{"formula": "monoclinic indium gallium aluminum nitride (In₂GaAlN₄)", "sg": "Pm", "xc": "GGA-PBEsol", "mean distance from Ga to its 4 nearest neighbours [Å]": 1.958, "mean distance from In to its 4 nearest neighbours [Å]": 2.144}
{"formula": "tetragonal Mo₂Ta₂CN", "sg": "I4̄m2", "xc": "GGA-PBEsol", "lowest optical phonon at the zone centre (negative if imaginary) [cm⁻¹]": 147.7}
{"formula": "rhombohedral cadmium zinc selenide (Cd₅ZnSe₆)", "sg": "R3", "case": "point defect Bi_Cd (site 2 of 3), 1 in 10", "xc": "SevenNet-0+D3(BJ) (machine-learned potential)", "substitution energy [eV]": 1.0}
{"formula": "Ti2CrN3", "sg": "P-3m1", "case": "W substituting for Ti, 25% W", "xc": "GGA-PBE", "density of states within about 0.4 eV of the Fermi level [states/eV per atom]": 0.463, "spin polarisation near the Fermi level [%]": -3.77, "net spin moment of the cell [μB]": 4.394, "largest spin moment on one atom [μB]": 2.386}
{"formula": "monoclinic Pt₂S₂SeTe", "sg": "Pm", "case": "point defect As_Te, 25% As", "xc": "GGA-PBE", "density of states within about 0.4 eV of the Fermi level [states/eV per atom]": 0.208}
{"formula": "tetragonal ZnBaAsF", "sg": "P4/nmm", "case": "neutral point defect V_Zn, 32-atom cell, from the pure elements", "xc": "GGA-PBEsol", "remark": "doubtful", "formation energy [eV]": 1.7}
{"formula": "orthorhombic iron antimonide (FeSb₂)", "sg": "Pnnm", "case": "(010) facet, 9.8 Å film", "xc": "GGA-PBE", "surface energy [J/m2]": 0.9}
{"formula": "cubic cobalt nickel silicide (Co₃NiSi₈)", "sg": "Pm3̄m", "case": "point defect Al_Si, 1 in 16", "xc": "r²SCAN", "density of states within about 0.4 eV of the Fermi level [states/eV per atom]": 0.288}
{"formula": "2H-WS₂", "case": "atomically thin sheet, 3 layers", "xc": "HSE06@PBE", "ionization energy [eV]": 5.4, "measured": "WS2 (R3m): ionisation energy = 5.74 eV (film, 1 layer)"}
{"formula": "tetragonal Ag₃NaCl₂Br₂", "sg": "P4mm", "case": "neutral point defect V_Cl (next to 2 Ag and 4 Na), 32-atom cell", "xc": "GGA-PBE", "computed widest gap near the Fermi level [eV]": 0.709, "computed gap between filled and empty levels [eV]": 0.000}
{"formula": "V2Mo8Ge3Si3", "sg": "C2", "case": "neutral Mo vacancy (9-fold site), 32-atom cell, from the pure elements", "xc": "GGA-PBE", "formation energy [eV]": 1.5}
{"formula": "tetragonal SnMg₂SiN₄", "sg": "I4̄", "case": "(100) facet, 11.8 Å film", "xc": "PBE+D3", "electron affinity [eV]": 4.8}